Calculated properties

PW91 gives oxygen on the fluorine site (O_F) in elpasolite VKRb2F6 (x_O = 8.33%) (remark: doubtful) a mean density of states in a window of roughly ±0.4 eV centred on E_F of 0.219 states/eV per atom and a spin polarization near E_F of 99.99 %. DFT (PBE) gives MnFe2CoNi2 in P2/m a minimum atomic pair distance r_min of 2.447 Å. r2SCAN meta-GGA gives cubic WNb3 in Fm-3m a mean density of states in a window of roughly ±0.4 eV centred on E_F of 1.010 states/eV per atom and a ΔH_mix from the Im-3m end members Nb and W of -1.114 meV atom⁻¹. HSE06 hybrid DFT predicts that wurtzite InN in P63mc has a computed lowest direct band-gap energy E_dir of 0.573 eV. Experimentally, it has a band gap of 0.7 eV (approximate). DFT (PBE) predicts that R8 Ge(11-20) (7.5 Å layer with hydrogen surface passivation) has an EA of 3.69 eV. HSE06@PBE gives rhombohedral InLiS2(11-20) in R3m (t_film = 5.6 Å) a computed E_g of 3.20 eV. Experimentally, bulk InLiS2 (Pna21) has a band gap of 3.57 eV (298 K). DFT-LDA gives triclinic Ni3Fe3Se8 in P-1 a length of lattice vector a of 3.517 Å, a unit-cell edge length b of 6.026 Å and a c-axis lattice parameter of 10.63 Å. DFT (PBE) predicts that Ti3Co3GeSi2 in P-6 has a mean density of states in a window of roughly ±0.4 eV centred on E_F of 0.788 states/eV per atom. SevenNet-l3i5 (machine-learned potential) predicts that a neutral zinc-site vacancy (V_Zn) in chalcopyrite ZnSiP2 (32-atom cell, chemical potentials of the pure elements) has a formation energy E_f of 1.67 eV. HSE06@PBE gives monoclinic Ta2O5 in C2/m a computed lowest direct band-gap energy E_dir of 3.893 eV. In the lab, Ta2O5 (Amm2) shows a band gap of 4.0 eV (powder, diffuse reflectance). PBE+D3(BJ) gives a neutral Li interstitial in ZrTe2 in P-3m1 (27-atom cell) a max. displacement of host atoms of 0.066 Å. DFT (PBEsol) predicts that monoclinic ZrS2(001) in P21/c (t_film = 6.2 Å) has an ionization energy of 6.42 eV. When ZrS2 (P-3m1) is measured, the ionisation energy is 6.9 eV (single crystal, (001) face, photoemission threshold). DFT (PBEsol) predicts that rhombohedral WZrCu2O6 in R-3 has a computed lowest direct band-gap energy E_dir of 0.528 eV. DFT (PBE) gives silver on the magnesium site (Ag_Mg) in monoclinic MgSiO3 in C2/m (1 out of 6) a net μ_spin per cell of 0.999 Bohr magnetons and a maximum local spin moment of 0.395 Bohr magnetons. r2SCAN+D3(BJ) predicts that the (100) surface of IrO2 in P42/mnm (9.1 Å film) has a mean density of states in a window of roughly ±0.2 eV centred on E_F of 0.711 states/eV per atom. DFT (PBE) predicts that tetragonal Ti2CaSrO6(100) in I-42m (t_film = 5.4 Å) (remark: doubtful: it includes the strain energy of another functional's geometry) has a surface energy per unit area of 0.79 J m-2. HSE06@PBE predicts that 6H-ZnS in P63mc has a computed E_g of 3.44 eV. In the lab, ZnS (P63mc) shows a band gap of 3.84 eV (6H). DFT (PBEsol) gives trigonal AlScYN3(11-20) in P3m1 (t_film = 4.8 Å) an ionization energy of 3.48 eV. LDA (VWN) predicts that 2H-WTe2 has a computed lowest direct band-gap energy E_dir of 0.969 eV. DFT-LDA predicts that cubic TiRu(110) in Pm-3m (t_film = 8.6 Å) has a mean nearest-neighbor separation of 2.553 Å, a slab thickness d between the centres of the outermost atoms of 6.413 Å and a minimum atomic pair distance r_min of 2.487 Å. PET-OMAD-S (machine-learned potential) gives monoclinic In5AlP3As3 in Pm a polycrystalline P-wave velocity of 4.506 km s⁻¹, a polycrystalline shear wave velocity of 2.427 km s⁻¹ and a Debye temperature derived from elastic moduli of 272.8 K. DFT (PBEsol) gives tetragonal Ru2YSi2(100) in I4/mmm (t_film = 4.1 Å) a mean density of states in a window of roughly ±0.2 eV centred on E_F of 0.904 states/eV per atom. DFT (PBE) predicts that Cd substituting for Ga (site 1 of 2) in defect chalcopyrite ZnGa2Te4 in I-4 (1 in 10) has a computed largest gap near E_F of 1.014 eV and a computed HOMO-LUMO energy gap ΔE_HL of 0.000 eV. In experiments on undoped ZnGa2Te4 (defect chalcopyrite, I-4), the band gap is 1.35 eV (298 K, structure assignment uncertain). PW91 gives B2 FeCo (remark: doubtful) a mean density of states in a window of roughly ±0.4 eV centred on E_F of 0.786 states/eV per atom and a spin polarization near E_F of -62.12 %.